Calculations on Ag₃Ni (space group P4/nmm) with DFT-PBEsol yield a density ρ of 10.54 g/cm³, an avg. NN distance rNN of 2.674 Å, a unit-cell parameter a of 2.846 Å, a length of lattice vector c of 14.87 Å and an average first-shell bond length around the Ag site of 2.838 Å.
Calculations on Sn₂Ir₅ (space group P4/mmm) with DFT-r2SCAN yield a bulk modulus of 209 GPa.
Calculations on stannite SnCoAg₂S₄ with PET-OMat-S (machine-learned potential) yield a cell volume per atom of 22.8 Å3/atom.
Calculations on Sn₂NbTiAs₂ (space group P4mm) (+4.5% (001) biaxial strain, out-of-plane dimension fixed) with PET-MAD-S 1.6 (machine-learned potential) yield an E(ε) − E(0) of 66.23 meV/atom and an average in-plane stress (tensile positive) of 10.25 GPa.
Calculations on Ni₂Ba₃O₆ (space group I4/mmm) with HLE17 yield a total magnetic moment per atom of 0.18 μB/atom.
Calculations on ZnCu₂GeSTe₃ (space group Amm2) with PET-OMat-S (machine-learned potential) yield a cell volume per atom of 25.6 Å3/atom.
With DFT-r2SCAN, we obtain for In₄SeS₄ (space group C2/m) a cell volume per atom of 23.5 Å3/atom.
With DFT-HSE06, we obtain for Pb₂BiScBa₂O₉ (space group Cmmm) a formation enthalpy of -1.84 eV atom⁻¹.
With DFT-PBEsol, we obtain for AlCu₃Nb₂ (space group P6₃/mmc) a total magnetic moment per atom of 0.11 μB/atom.
Calculations on AgFeSnSe4 (space group Imma) with DFT-PBEsol yield a cell volume per atom of 22.0 Å3/atom.
Calculations on Mn8Ge (space group I4/mmm) (-0.8% biaxial strain in the (001) plane) with DFT-r2SCAN yield an out-of-plane strain normal to (001) of 1.028 %.
With DFT-HSE06, we obtain for AgSrAs (space group P6₃/mmc) a calculated smallest valence-to-conduction band gap at the same k-point of 0.329 eV, a VRH shear modulus G of 34.14 GPa, an isotropic Young's modulus in the Voigt–Reuss–Hill (VRH) scheme of 84.22 GPa, an energy relative to the P-6m2 phase of -53.71 meV/atom, a ν_VRH of 0.233 and a vL (polycrystal) of 4.054 km s⁻¹.
Calculations on ScYSe₂O₆F₂ (space group Pm) (biaxially strained by -0.8% in the (010) plane) with DFT-PBEsol yield an electron band mass of 2.23 m_e.
With LAK, we obtain for InPt₂Ti₂Sb (space group I-42d) (biaxially strained by +2.4% in the (001) plane) (remark: doubtful) an electron band mass of 0.68 m_e.
Calculations on Cu2NiSnO4 (space group P2/m) (spins parallel) with DFT-HSE06 yield a maximum local spin moment of 1.702 μB.
Calculations on Rh₆CrLa (space group P4/mmm) with SCAN (remark: doubtful: it includes the strain energy of another functional's geometry) yield a formation enthalpy of -0.19 eV atom⁻¹.
With SevenNet-0 (machine-learned potential), we obtain for Ba2Zn7Al (space group P-4m2) (remark: without LO-TO splitting) a highest-frequency Γ mode without LO–TO splitting of 172 cm⁻¹.
Calculations on Mo₂ZrO₈ (space group P-3m1) with GLLB-SC yield an electron band mass of 1.08 m_e.
Calculations on a 2D sheet of ZrNI with DFT-PBEsol yield an average two-dimensional elastic modulus E2D of 148.4 N/m.
Calculations on Cu2GaTiS4 (space group I-4) (on the lattice of Cu2GaAlS4) with PBEsol+DMFT yield a largest persistent d-electron local moment in the paramagnet of 0.908 μB, a maximum short-time (τ = 0) d-shell moment of 1.587 μB and an effective mass enhancement of 2.302.
Calculations on Pb3STe2 (space group P-3m1) with DFT-PBEsol yield a cell volume per atom of 30.6 Å3/atom.
With DFT-PBEsol, we obtain for BaSeP2O8 (space group C2/m) (-4.5% biaxial strain in the (001) plane) a calculated smallest valence-to-conduction band gap at the same k-point of 2.862 eV.
Calculations on Nb₂FeS₆ (space group Cm) (+0.8% uniaxial deformation along [010]) with MS0 yield an electron band mass of 0.51 m_e.
Calculations on Sn₃NiRu₂ (space group Cmmm) with DFT-HSE06 yield a formation enthalpy of -0.22 eV atom⁻¹.
Calculations on Cd₂Pd₂Ba₃ (space group Immm) with DFT-r2SCAN yield a density ρ of 6.201 g/cm³, an avg. NN distance rNN of 3.080 Å, a unit-cell parameter a of 4.568 Å, a unit cell dimension b of 4.706 Å, a length of lattice vector c of 21.17 Å and a ⟨dNN⟩ (Cd site, 3-fold coordination) of 2.851 Å.
Calculations on CeCs₂I₆ (space group Fm-3m) with MS-B86bl yield a calculated energy gap of 1.00 eV.
As measured, unstrained TaSe2 (P63/mmc) has a band gap of 0 eV (a metal, no gap). With r2SCAN+rVV10, we obtain for TaSe2 (space group R-3m) (+1.6% biaxial strain in the (0001) plane) a calculated energy gap of 0.00 eV.
With DFT-PBEsol, we obtain for Rh₂UGe₂ (space group I4/mmm) (+1.6% uniaxial deformation along [100]) a total magnetic moment per atom of 0.00 μB/atom.
Calculations on InAgAuPd (space group F-43m) with MACE-MPA-0 (machine-learned potential) (remark: without LO-TO splitting) yield a highest-frequency Γ mode without LO–TO splitting of 140 cm⁻¹.
With MGGAC, we obtain for Ti2PdNiGa4 (space group Amm2) a D(E) averaged from about 0.2 eV below to about 0.2 eV above EF of 0.601 states/eV per atom.
Calculations on C4Cl3CoO4Pb (space group R3) with HSE06+D3 yield a density ρ of 2.891 g/cm³, an avg. NN distance rNN of 1.585 Å, a unit-cell parameter a of 10.12 Å, a length of lattice vector c of 9.414 Å and a ⟨dNN⟩ (Pb site, 4-fold coordination) of 2.471 Å.
With DFT-HSE06, we obtain for TlY₃ (space group Pm-3m) (remark: without LO-TO splitting) a highest-frequency Γ mode without LO–TO splitting of 169 cm⁻¹.